First-principles data

Compound; Symmetry; System; Functional; Remark; Result; experiment
Co2NiSi6; I4/mmm; +1% biaxial strain in the (100) plane; GFN1-xTB (tight binding); -; "E_strain 1.350 meV/atom; ⟨σ∥⟩ (tension positive) 1.535 GPa"; -
zinc germanium phosphide (ZnGeP2); I-42d, No. 122; cell parameters taken from CdGeP2; HSE06@PBE; -; calculated smallest valence-to-conduction band gap at the same k-point 1.331 eV; unstrained ZnGeP2 (chalcopyrite, I-42d): smallest direct gap = 2.34 eV (298 K, at Gamma)
CoNiSi2; P21, No. 4; uniaxial strain ∥ [001]: +2%; PBE; -; "average DOS within approximately ±0.2 eV of the Fermi level 0.412 states/eV per atom; E_strain 2.529 meV/atom; applied uniaxial stress (σ > 0 for tension) 3.722 GPa"; -
HfSn3Se8; R-3m; -; MACE-MPA-0 (machine-learned potential); -; "c44 14.37 GPa; νH 0.258; longitudinal sound speed in the polycrystalline material 2.958 km s⁻¹; polycrystalline transverse sound velocity 1.690 km s⁻¹; θD from the mean sound velocity 183.9 K"; -
HfZrTa3NbC6; Cm, No. 8; uniaxial strain ∥ [001]: +0.75%; r2SCAN; -; "unit-cell parameter a 13.93 Å; cell parameter along the b axis 3.201 Å; lattice parameter c 6.467 Å; volumetric mass density 11.57 g/cc; avg. NN distance rNN 2.232 Å; shortest Nb–neighbor distance in the first coordination shell 2.226 Å"; -
ordered Ga0.75Al0.25As; Cm, No. 8; ε_biax = -4.5% in the (010) plane, all other strains zero; GFN1-xTB (tight binding); -; "E_strain 45.93 meV/atom; ⟨σ∥⟩ (tension positive) -7.570 GPa"; -
FePtNi2; Pmmm, No. 47; -0.8% (001) biaxial strain; PBEsol; -; net spin moment 1.1 μB/atom; -
ordered Hf0.5Ti0.5Si; Pmc21, No. 26; uniaxial strain ∥ [100]: +1.2%; PBEsol; -; volume 16 Å3/atom; -
BiSbSe3; -; sheet, +4% biaxial strain in its plane; HSE06; doubtful; ionization potential 6.2 eV; -
silicon (Si); -; -; GFN1-xTB (tight binding); without LO-TO splitting; ω_max(Γ) 440 cm-1; highest zone-centre phonon = 521 cm⁻¹ (at room temperature, by Raman spectroscopy)
Bi2InSbTe6; -; sheet; PBE; -; "unit-cell parameter a 4.366 Å; cell parameter along the b axis 7.554 Å; avg. NN distance rNN 3.023 Å; thickness t measured between outermost atomic centres 7.458 Å"; -
ordered Ga0.5Al0.5P; R3m, No. 160; under 6 GPa pressure; PBEsol; without LO-TO splitting; ω_max(Γ) 472 cm-1; -